Computed values

orthorhombic AsSc2Se (Pmmn); PET-OMAD-S (machine-learned potential); mean atomic volume: 19.7 A^3/atom
orthorhombic Al3CuRh2 (Cmmm); PBEsol; mean atomic volume: 13.1 A^3/atom
tetragonal Ga2Se2Te (I41md), -1% uniaxial strain along [001]; r2SCAN; mean atomic volume: 29.0 A^3/atom [experiment: unstrained Ga2Se2Te (I41md): volume 28.26 Å³/atom (diffraction)]
fluorite-type cobalt disilicide (Fm-3m), -1% uniaxial strain along [111]; LDA; mean atomic volume: 12.2 A^3/atom [experiment: unstrained CoSi2 (Fm-3m): volume 12.87 Å³/atom (diffraction)]
trigonal O6RuSrTe (P312), -1.6% uniaxial strain along [0001]; r2SCAN; mean atomic volume: 14.0 A^3/atom
ZrPd2Ga (Fm-3m); MS2; mean atomic volume: 16.2 A^3/atom
orthorhombic KSSeTl (Ima2); MS-PBEl; mean atomic volume: 30.1 A^3/atom
orthorhombic Si11Sn (Pmm2); r2SCAN; mean atomic volume: 21.1 A^3/atom
orthorhombic BaMg2S2Se (Immm), -1.5% uniaxial strain along [001]; PBEsol; mean atomic volume: 23.4 A^3/atom
tetragonal Cd2SiTe4 (I-42m); r2SCAN+D3(BJ)-ATM; mean atomic volume: 34.1 A^3/atom
tetragonal RuTa2 (I4/mmm); PBEsol; mean atomic volume: 16.2 A^3/atom
Al2Ga2N3As (Cm); r2SCAN; mean atomic volume: 13.3 A^3/atom
Hf2CN4 (P-3m1), +1% uniaxial strain along [0001]; PBEsol; mean atomic volume: 12.2 A^3/atom
trigonal AgGa2Pd2 (P-3m1); r2SCAN; mean atomic volume: 17.0 A^3/atom
In2B2As3Sb (Cm); HSE06; mean atomic volume: 21.2 A^3/atom
AgHg2GaTe4 (I-42m), -1.2% biaxial strain in the (001) plane; PET-OMAD-S+D3(BJ) (machine-learned potential); mean atomic volume: 30.8 A^3/atom
rhombohedral S3SnZn (R-3); SevenNet-0 (machine-learned potential) (remark: doubtful: it relaxed to a cell whose proportions differ from the given one's by over 8%); mean atomic volume: 25.1 A^3/atom
orthorhombic Ir5V3 (Amm2); PBEsol; mean atomic volume: 13.5 A^3/atom
monoclinic ordered Ga0.5Al1.5AsBi (Cm); r2SCAN; mean atomic volume: 27.2 A^3/atom
trigonal In2N6Sc3Y (P3m1); r2SCAN+D3(BJ)-ATM+SOC; mean atomic volume: 12.2 A^3/atom
orthorhombic AlLa2Pb (Amm2); PBEsol; mean atomic volume: 30.4 A^3/atom
anti-CdCl2-type yttrium hypocarbide; PBEsol; mean atomic volume: 22.3 A^3/atom [experiment: volume 22.71 Å³/atom (diffraction)]
orthorhombic ordered Cd0.5Zn0.5S0.5Se0.5 (Pmm2), +1.2% biaxial strain in the (001) plane; PBEsol; mean atomic volume: 23.6 A^3/atom
LaNi2Ge2 (I4/mmm); r2SCAN; mean atomic volume: 17.3 A^3/atom
monoclinic Au2LaSn2 (P21/m); PBEsol; mean atomic volume: 23.9 A^3/atom
Ag2Ni3In (R-3m); PET-OMat-S (machine-learned potential); mean atomic volume: 15.0 A^3/atom
cubic aluminium nitride (F-43m), +4.5% uniaxial strain along [001]; PBEsol+D3(BJ); mean atomic volume: 10.5 A^3/atom [experiment: unstrained AlN (P63mc): volume 10.43 Å³/atom (diffraction)]
In2CCl2 (P-3m1); LDA; mean atomic volume: 18.5 A^3/atom
tetragonal CuPtSc (I4mm); r2SCAN; mean atomic volume: 15.9 A^3/atom
BaSi2 (P6/mmm), -3% biaxial strain in the (11-20) plane; r2SCAN; mean atomic volume: 24.3 A^3/atom [experiment: unstrained BaSi2 (P6/mmm): volume 26.87 Å³/atom (diffraction)]
PtNiSi (P4/nmm); r2SCAN; mean atomic volume: 12.6 A^3/atom
tetragonal BaMgOSr2 (P4/mmm); OFR2; mean atomic volume: 30.7 A^3/atom